Calculated properties

DFT (PBE) gives InBSCl4 (F-43m) an atomic volume of 26.6 Å^3/atom. PET-OMat-S (machine-learned potential) gives VCl (Fm-3m) (remark: not the ground state) an atomic volume of 18.4 Å^3/atom. MACE-MPA-0 (machine-learned potential) gives Ga2Ti2YSb (No. 99) (at 2 GPa) an atomic volume of 20.7 Å^3/atom. LDA+U predicts that AlFeBi2O6 (No. 148) has an atomic volume of 11.2 Å^3/atom. DFT (PBEsol) predicts that wurtzite CdO has an atomic volume of 16.3 Å^3/atom. Experimentally, CdO (Fm-3m) has a volume of 12.94 Å³/atom (diffraction). revPBE gives ZrGe2SiO8 (No. 65) (-0.8% (001) biaxial strain) an atomic volume of 10.3 Å^3/atom. GFN1-xTB (tight binding) gives ordered Ga0.5Al0.5P (No. 156) an atomic volume of 21.9 Å^3/atom. DFT (PBEsol) gives AlInNSb (No. 8) (-1% (010) biaxial strain) an atomic volume of 19.3 Å^3/atom. DFT (PBEsol) predicts that Cd3SeTe2 (No. 5) (-1.5% (001) biaxial strain) has an atomic volume of 28.1 Å^3/atom. SevenNet-0 (machine-learned potential) predicts that Ti2V2Mn2FeCo (P4mm) has an atomic volume of 12.4 Å^3/atom. PET-OMat-S+D3(BJ) (machine-learned potential) predicts that chalcopyrite InLiTe2 has an atomic volume of 32.0 Å^3/atom. GFN1-xTB (tight binding) predicts that Ir7Pt (Cmmm) (+1.2% biaxial strain in the (010) plane) has an atomic volume of 15.8 Å^3/atom. DFT (PBEsol) predicts that Ru2CaSrO6 (No. 44) (uniaxial strain ε = +1.5% along [100]) has an atomic volume of 11.7 Å^3/atom. DFT-LDA gives NbLa3O7 (No. 63) an atomic volume of 14.3 Å^3/atom. Experiment gives NbLa3O7 (Cmcm) a volume of 15.01 Å³/atom (diffraction). rev-vdW-DF2 gives SnGe4STe4 (No. 160) (uniaxial strain ε = +1% along [11-20]) an atomic volume of 27.2 Å^3/atom. DFT (PBEsol) gives SnZr3Hf4 (No. 25) (uniaxial strain ε = -1.5% along [010]) an atomic volume of 21.6 Å^3/atom.